Fe$_{2}$ZrSi$_{2}$ in Pbcm, spin-paired calculation | r2SCAN | V/N 13.0 A^3/atom
Bi4SnS7 in P-3m1 | HSE06+D3 | V/N 24.5 A^3/atom
MgCs$_{6}$Te$_{4}$ in P6$_{3}$mc | r2SCAN+rVV10 | V/N 49.1 A^3/atom
full-Heusler SnPd$_{2}$Y | PBEsol | V/N 18.7 A^3/atom; vs experiment: volume = 18.96 Å³/atom (diffraction)
SnPt$_{2}$Sr$_{2}$ in C2/c | r2SCAN | V/N 25.1 A^3/atom
Ga$_{2}$SeS in P$\bar{3}$m1 | rev-vdW-DF2 | V/N 23.5 A^3/atom
La4Pt3Te in Cmcm | r2SCAN | V/N 27.6 A^3/atom
NiHgO$_{2}$ in R$\bar{3}$m | r2SCAN | V/N 12.7 A^3/atom
AlCa$_{2}$Ge$_{2}$ in Immm | r2SCAN | V/N 22.9 A^3/atom
Ni$_{2}$LaGeSb in P4/nmm | r2SCAN | V/N 18.6 A^3/atom
SnBa$_{2}$Sb$_{3}$ in Pm | r2SCAN+rVV10 | V/N 35.2 A^3/atom
CoGaGe2 in Cmcm | r2SCAN | V/N 14.9 A^3/atom